| Formula | Symmetry | System | Theory | Remark | Result | expt. |
|---|---|---|---|---|---|---|
| NiCo2Si6 | Immm | at 15 GPa | GGA-PBE | - | N(E) within ~0.2 eV of E_F 0.199 states/eV per atom | - |
| Pd4GeSi | P-6m2 | - | vdW-DF-C09 | - | calculated electronic band gap 0.0 eV | - |
| Pb3SSe2 | Immm | - | PET-OMat-S (machine-learned potential) | - | mean atomic volume 29 Å^3/atom | - |
| Ga3InAs4 | Amm2 | - | GGA-PBE | - | mean atomic volume 25 Å^3/atom | - |
| Al3InCd2O8 | Cm | - | SCAN | doubtful: it includes the strain energy of another functional's geometry | enthalpy of formation -2.4 eV per atom | - |
| wurtzite InSb | - | - | revPBE+D3(BJ) | doubtful | shear modulus (VRH average) 17.50 GPa; Young's modulus (Voigt–Reuss–Hill average) 46.31 GPa; c11 67.87 GPa; c12 37.24 GPa; c13 23.96 GPa; c33 87.11 GPa | InSb (F-43m): shear modulus 22.1 GPa (isotropic average of measured elastic constants); InSb (zincblende, F-43m): Young's modulus 61.9 GPa (isotropic polycrystal average) |
| zincblende AlP | - | +3.6% uniaxial strain parallel to [110] | GGA-PBE | - | lowest zone-center optical phonon frequency (negative if imaginary) 412.0 cm⁻¹ | - |
| MoVN2 | P-6m2 | - | GGA-PBEsol | - | N(E) within ~0.2 eV of E_F 0.612 states/eV per atom | - |
| cubic perovskite ZrPbO3 | - | - | r²SCAN | - | VRH Poisson's ratio 0.286; longitudinal wave speed c_L in a polycrystal 5.980 km s⁻¹; transverse acoustic velocity v_T in polycrystalline form 3.276 km s⁻¹; θ_D from elastic constants 446.8 K | - |
| MgHfO3 | P4mm | - | SCAN | - | mean atomic volume 13 Å^3/atom | - |
| Sb2Te3 | R-3m | at 6 GPa | PBE+D3(BJ) | - | lowest zone-center optical phonon frequency (negative if imaginary) 65.01 cm⁻¹ | - |
| CsAgO | I4/mmm | -1% biaxial strain in the (001) plane | GGA-PBE | - | cell parameter a 10.31 Å; unit-cell edge length c 6.344 Å; density ρ 5.055 g/cc; mean nearest-neighbor separation 2.379 Å; distance from oxygen to the closest atom in its first coordination shell 2.068 Å; maximum first-shell bond length around oxygen 2.068 Å | unstrained CsAgO (I4/mmm): a = 10.243, c = 6.168 Å; unstrained CsAgO (KAgO type, I-4): density 5.1 g/cm³ (directly measured density) |
| VSbS3 | P3m1 | - | rev-vdW-DF2 | - | density ρ 3.874 g/cc; mean nearest-neighbor separation 2.420 Å; cell parameter a 3.819 Å; unit-cell edge length c 9.123 Å; V-site bond length averaged over the 4 nearest neighbours 2.306 Å | - |
| TaNbW2Se8 | Pmm2 | -3.6% biaxial strain in the (010) plane | GFN1-xTB (tight binding) | - | N(E) within ~0.4 eV of E_F 0.528 states/eV per atom; strain energy 25.40 meV/atom; mean in-plane stress (negative in compression) -5.985 GPa | - |
| GeTaCSn | P3m1 | - | GGA-PBEsol | doubtful | N(E) within ~0.4 eV of E_F 0.486 states/eV per atom | - |
| Ga2InLaS6 | P4/mmm | - | GGA-PBEsol | - | density ρ 4.575 g/cc; mean nearest-neighbor separation 2.557 Å; cell parameter a 4.611 Å; unit-cell edge length c 9.993 Å; In-site bond length averaged over the 12 nearest neighbours 3.609 Å | - |
| WMoO6 | Pmc21 | - | rVV10 | - | calculated electronic band gap 1.5 eV | - |
| Mo2W2SeTe7 | P3m1 | - | rev-vdW-DF2 | - | mean atomic volume 25 Å^3/atom | - |
| NbHf2TiSi8 | Pmm2 | at the lattice parameters of TiTa2NbSi8 | r²SCAN | - | mean nearest-neighbor separation 2.497 Å; Hf-site bond length averaged over the 10 nearest neighbours 2.729 Å | - |
| rocksalt NbC | - | (001) biaxial strain, ε = -2.4% | r²SCAN | - | lowest zone-center optical phonon frequency (negative if imaginary) 456.7 cm⁻¹ | - |
| MgAl2SnO6 | R32 | - | DFT-LDA | - | electron effective mass 0.33 m0 | - |
| Ga3P2As | P3m1 | - | GLLB-SC | - | calculated electronic band gap 2.1 eV | - |
| CsGeI2Br | Pmmm | (001) biaxial strain, ε = +1.6% | GGA-PBEsol | - | maximum first-shell bond length around iodine 3.002 Å; (001) out-of-plane strain -0.950 % | - |
| MoW3S8 | P-6m2 | (0001) biaxial strain, ε = +3% | PBE+D3(BJ) | - | strain energy 26.64 meV/atom; mean in-plane stress (negative in compression) 8.016 GPa | - |
| ZnCdC4N4S4 | I-4 | (001) biaxial strain, ε = -1.2% | GGA-PBE | - | calculated electronic band gap 3.8 eV | - |
| GeSi4C | P3m1 | - | optB88-vdW | - | enthalpy of formation 0.4 eV per atom | - |
| zincblende SiGe | - | +2% uniaxial strain parallel to [111] | GFN1-xTB (tight binding) | - | mean atomic volume 23 Å^3/atom | - |
| Zr2CN | Imma | - | PET-OMAD-S (machine-learned potential) | - | enthalpy of formation -1.5 eV per atom | - |
| MgI2O6 | P3 | (0001) biaxial strain, ε = -0.8% | PET-OMAD-S+D3(BJ) (machine-learned potential) | doubtful: it relaxed to a cell whose proportions differ from the given one's by over 8% | mean atomic volume 13 Å^3/atom | - |
| MgZnGa4O8 | F-43m | - | MACE-MPA-0 (machine-learned potential) | - | mean atomic volume 11 Å^3/atom | - |
| Ga4P3Bi | P-4m2 | - | GFN1-xTB (tight binding) | - | mean atomic volume 26 Å^3/atom | - |
| AlIn3O6 | R3 | (0001) biaxial strain, ε = +0.8% | SevenNet-l3i5 (machine-learned potential) | - | mean atomic volume 12 Å^3/atom | - |